Calculated properties

crystal  symmetry  case  functional  mean atomic volume [Å3/atom]  lab value
GaRh₂Mn  Fm3̄m, No. 225  -1.5% strain applied along the [001] axis  PBEsol  13  -
potassium aurate  Cmcm, No. 63  under biaxial strain of -1.5% in the (001) plane  r²SCAN  19  unstrained KAuO2 (Pmmm): volume = 15.75 Å³/atom (diffraction)
Ba2Au  P-3m1  -  HSE06  52  -
Pd₅Mg  Cmmm, No. 65  external pressure of 3 GPa  PET-OMat-S (machine-learned potential)  15  -
NbTaTi₂Ge₂  P4̄m2, No. 115  -  PET-MAD-S 1.6 (machine-learned potential)  17  -
AlCuNiTi  F4̄3m, No. 216  -  LDA  12  -
MgH4O2Br2  C2/m  -  PBEsol  16  -
chalcopyrite zinc silicon nitride  -  -  LDA  10  -
3R delafossite CuYO₂  -  +2% strain applied along the [112̄0] axis  PBEsol  15  -
PtV₄  C2/m, No. 12  -  r2SCAN+rVV10  13  -
TiZrAs₂O  C2/m, No. 12  -  HSE06  18  -
TiRu2IrAl2  Cmmm  -  optB86b-vdW  14  -
Cu₃AsO₂Se₂  C2, No. 5  -  PBEsol  15  -
rock-salt indium arsenide  -  -  r2SCAN+D3(BJ)  23  InAs (F-43m): volume = 27.79 Å³/atom (diffraction)
ZnRhMg  Amm2, No. 38  under biaxial strain of +3% in the (100) plane  r²SCAN  15  -
InCaGe  P6₃/mmc, No. 194  -  HISS  24  -